Computed values

When Cd$_{2}$ZnS$_{2}$Te (No. 44) is calculated with DFT-PBE, the lattice constant a is 4.214 Å, the lattice constant b is 4.280 Å, the c-axis lattice parameter is 18.03 Å, the crystal density is 4.921 g/cm³, the mean nearest-neighbor separation is 2.543 Å and the average bond length from S to its 4 closest atoms is 2.546 Å.
When Zn$_{4}$P$_{2}$IBr (No. 156) ((1,1) superlattice) is calculated with PET-OMat-S+D3(BJ) (machine-learned potential), the atomic volume is 24 Å³/atom.
We ran DFT-PBEsol on MnAs (No. 62) and found that its crystal density is 7.954 g/cm³, its mean nearest-neighbor separation is 2.331 Å, its lattice constant a is 5.406 Å, its lattice constant b is 3.365 Å, its c-axis lattice parameter is 5.962 Å and its average bond length from As to its 8 closest atoms is 2.535 Å. In the lab, MnAs (P63/mmc) shows a density of 6.18 g/cm³.
We ran PET-OMAD-S (machine-learned potential) on chalcopyrite AgAlS$_{2}$ and found that its formation enthalpy is -0.8 eV/atom.
When Co$_{2}$NiPtSi$_{4}$ (No. 25) ((1,1) superlattice) is calculated with WC (remark: doubtful), the density of states within about 0.4 eV of the Fermi energy is 0.450 states/eV per atom.
When Fe$_{2}$CuPtNi$_{4}$ (No. 10) ((1,1) superlattice) is calculated with EAM (force field), the Hill shear modulus is 61.21 GPa, the VRH Young's modulus is 163.3 GPa, the Poisson's ratio (Hill) is 0.334, the polycrystalline longitudinal sound velocity is 4.728 km s⁻¹, the S-wave velocity of the polycrystalline material is 2.361 km s⁻¹ and the Debye temperature from elastic constants is 350.0 K.
When a sheet of TaS2 is calculated with r2SCAN+rVV10, the E$_{vac}$ − E$_{F}$ is 5.1 eV.
We ran DFT-PBEsol on ScAlN$_{2}$ (No. 156) and found that its computed bandgap energy is 3.2 eV.
When TiGe (No. 216) is calculated with DFT (LDA) (remark: doubtful: it includes the strain energy of another functional's geometry), the formation enthalpy is 0.5 eV/atom.
When a free-standing 2D crystal of PbCl$_{2}$ (2L, θ = 0°, Cl aligned over a deeper Cl atom) is calculated with HSE06@PBE, the conduction band minimum below the vacuum level is 4.1 eV.
When NaAgO (Pmmm) (1 + 1 superlattice) is calculated with MACE-MPA-0+D3(BJ) (machine-learned potential), the atomic volume is 15 Å³/atom. As measured, NaAgO (I-4m2) has a volume of 17.37 Å³/atom (diffraction).
We ran MACE-MPA-0 (machine-learned potential) on BiRuO$_{3}$ (No. 161) and found that its Hill shear modulus is 36.33 GPa, its VRH Young's modulus is 99.25 GPa, its elastic stiffness coefficient c$_{11}$ is 211.5 GPa, its elastic stiffness coefficient c$_{12}$ is 155.2 GPa, its elastic stiffness coefficient c$_{13}$ is 92.68 GPa and its elastic stiffness coefficient c$_{33}$ is 116.0 GPa.
We ran PBE+D3(BJ) on a free-standing 2D crystal of GeScSbSe$_{4}$ (bilayer, parallel stacking, Se over Se) (remark: doubtful) and found that its ionisation energy is 4.9 eV.
When a free-standing 2D crystal of Ga$_{2}$SeS (bilayer, 180° twist, S above a hollow site) is calculated with HSEsol, the computed bandgap energy is 2.4 eV.
When ZrSnS$_{2}$Te$_{2}$ (No. 156) is calculated with PBE+D3(BJ), the density of states within about 0.4 eV of the Fermi energy is 0.324 states/eV per atom.
We ran SevenNet-0+D3(BJ) (machine-learned potential) on KLaHfTiO$_{6}$ (No. 6) ((1,1) superlattice) and found that its highest Γ-point phonon frequency of the simulation cell is 741.1 cm⁻¹.
When Al$_{2}$AsP (No. 123) ((1,1) superlattice) is calculated with SCAN, the computed bandgap energy is 0.0 eV.
We ran DFT-HSE06 on a free-standing 2D crystal of GeBrI (bilayer, one layer rotated by 180°, I directly above I) (remark: doubtful) and found that its ionisation energy is 6.9 eV.
When In$_{3}$GaTe$_{2}$S$_{2}$ (No. 156) is calculated with r2SCAN+D3(BJ), the orientationally averaged effective hole mass (harmonic average) is 0.339 m_0.
We ran DFT-r2SCAN on In$_{2}$GaAlSb$_{2}$As$_{2}$ (No. 25) ((2,2) superlattice) and found that its average bond length from As to its 4 closest atoms is 2.592 Å.
When a sheet of WS2 (two layers, parallel, S over W) is calculated with DFT (LDA) (remark: doubtful), the conduction band minimum below the vacuum level is 4.2 eV.
When Co$_{3}$N (No. 182) is calculated with DFT-PBEsol, the density of states within about 0.4 eV of the Fermi energy is 1.246 states/eV per atom, the DOS spin polarization near E$_{F}$ is -43.35 % and the highest spin moment of any atom is 0.835 μB.
When Cd$_{2}$STe (No. 115) is calculated with PET-MAD-S 1.6 (machine-learned potential), the formation enthalpy is -0.7 eV/atom.
We ran PBE+D4 on a free-standing 2D crystal of Bi$_{2}$Se$_{3}$ (double layer, interlayer rotation 180°, Se at the Bi top site) and found that its ionisation energy is 5.6 eV.
We ran DFT (LDA) on a free-standing 2D crystal of B$_{2}$CTe and found that its density of states within about 0.2 eV of the Fermi energy is 0.262 states/eV per atom.
We ran DFT-r2SCAN on CsSnClBr$_{2}$ (No. 123) and found that its formation enthalpy is -1.5 eV/atom.
We ran MACE-MPA-0 (machine-learned potential) on Mn$_{6}$Zn$_{2}$CN (No. 123) and found that its atomic volume is 11 Å³/atom.
When Sc$_{2}$GaAlO$_{6}$ (No. 146) is calculated with WC, the electron band mass is 0.66 m_0.
When Li$_{2}$FeO$_{2}$ (No. 164) is calculated with DFT-PBEsol, the lattice constant a is 3.070 Å, the c-axis lattice parameter is 5.224 Å, the crystal density is 3.962 g/cm³, the mean nearest-neighbor separation is 1.938 Å and the average bond length from Fe to its 6 closest atoms is 2.178 Å.
When a free-standing 2D crystal of NbSSe (double layer, interlayer rotation 180°, Se at the S top site) is calculated with DFT (LDA), the density of states within about 0.2 eV of the Fermi energy is 0.903 states/eV per atom.
When CdAlGaS$_{4}$ (No. 82) ((1,1) superlattice) is calculated with DFT-PBEsol (remark: doubtful), the orientationally averaged effective hole mass (harmonic average) is 1.912 m_0.
We ran DFT-PBEsol on PdPtGeSi (Pm) (1 + 1 superlattice) and found that its formation enthalpy is -0.6 eV/atom.